Calculated properties

1. NbRu2Ti in P4/mmm, +2% equibiaxial strain in (001): MACE-MPA-0 (machine-learned potential) average volume per atom 15.5 Å3/atom
2. AgAlTe2 in P-3m1, +3% biaxial strain in the (0001) plane: PET-OMat-S (machine-learned potential) strain energy 9.939 meV atom⁻¹, average in-plane stress (σ_xx + σ_yy)/2 (tensile > 0) 2.107 GPa
3. InLiO in C2/m, at 8 GPa: PBE DOS near E_F (about ±0.4 eV) 0.137 states/eV per atom
4. ordered PbZnS1.5Te0.5 in P3m1: PET-OMat-S (machine-learned potential) formation enthalpy -0.47 eV per atom
5. Ag3Cd in P63/mmc: PBE DOS near E_F (about ±0.2 eV) 0.220 states/eV per atom
6. HfN in P63/mmc: PBEsol average volume per atom 11.3 Å3/atom; vs observed: HfN (Fm-3m): volume 11.53 Å³/atom (diffraction)
7. marcasite-type As2Ni: PET-OMat-S (machine-learned potential) (remark: without LO-TO splitting) highest optical phonon frequency at Γ 286 cm^-1
8. AsBrMg2 in R3m: r2SCAN lowest q = 0 optical phonon frequency ν_opt (minus sign if imaginary) 50.46 cm^-1
9. BaClF in P4/nmm: PBEsol harmonic average of the effective mass of holes over crystal directions 1.409 mₑ
10. F4KNaNi in I4mm: vdW-DF-cx (remark: doubtful: it includes the strain energy of another functional's geometry) formation enthalpy -2.40 eV per atom
11. ordered NaCl0.5Br0.5 in R-3m, +2% equibiaxial strain in (10-10), other strain components zero: PBE+D3(BJ) strain energy 3.316 meV atom⁻¹, average in-plane stress (σ_xx + σ_yy)/2 (tensile > 0) 1.051 GPa
12. sinoite (N2OSi2): PBEsol (remark: without LO-TO splitting) highest optical phonon frequency at Γ 1059 cm^-1
13. NbO6ScSn2 in P4/mmm: PBE formation enthalpy -2.18 eV per atom
14. HfTa in Cmmm, sheared by +1.5% between the [001] and [010] axes: PBE DOS near E_F (about ±0.2 eV) 1.687 states/eV per atom, mean Fermi speed 4.031 10⁵ m/s, strain energy 0.241 meV atom⁻¹, shear stress 0.210 GPa
15. ordered Ta0.5Nb0.5O2 in Cmmm: MACE-MPA-0 (machine-learned potential) arithmetic mean of the Voigt and Reuss shear moduli 69.32 GPa, Young's modulus (Voigt–Reuss–Hill average) 188.7 GPa, Poisson's ratio (Voigt–Reuss–Hill average) 0.361, polycrystalline longitudinal sound velocity 6.439 km s⁻¹, v_t (polycrystal) 2.999 km s⁻¹, Debye temperature from elastic constants 437.6 K
16. CaCO3 in Ama2, at 5 GPa: PBE average volume per atom 11.8 Å3/atom; vs observed: CaCO3 (Ama2) at ambient pressure: volume 12.22 Å³/atom (diffraction)
17. wurtzite BrLi, under uniaxial strain of -4.5% in the [1-100] direction: PBEsol (remark: without LO-TO splitting) highest optical phonon frequency at Γ 344 cm^-1; vs observed: BrLi (Fm-3m): highest zone-centre phonon 170 cm⁻¹ (film, far-infrared transmission)
18. O2SrZn in P4/mmm: rigid-ion Morse (force field) stiffness matrix element C44 44.04 GPa, Poisson's ratio (Voigt–Reuss–Hill average) 0.256, polycrystalline longitudinal sound velocity 5.443 km s⁻¹, v_t (polycrystal) 3.118 km s⁻¹, Debye temperature from elastic constants 428.6 K
19. Cs2PtBr3F3 in Fmm2: r2SCAN average volume per atom 29.2 Å3/atom
20. InLiO2 in R-3m, under uniaxial strain of +1.5% in the [0001] direction: LAK average volume per atom 11.3 Å3/atom
21. A-La2O3, -3% equibiaxial strain in (0001), other strain components zero: PBEsol lowest q = 0 optical phonon frequency ν_opt (minus sign if imaginary) 111.3 cm^-1, mean electronic dielectric constant ε_∞ 4.928; vs observed: unstrained La2O3 (P-3m1): electronic permittivity 4 (refractive index squared)
22. willemite-II N4Si3: rev-vdW-DF2 (remark: doubtful: it includes the strain energy of another functional's geometry) formation enthalpy -1.13 eV per atom; vs observed: N4Si3 (β, P63): formation enthalpy -827.8 kJ/mol
23. CoGe2MnMo2 in P3m1: LDA net magnetization 0.47 Bohr magnetons per atom
24. Na3TaNb2O9 in P-3m1, +3% biaxial strain in the (0001) plane: GLLB-SC calculated E_gap 3.72 eV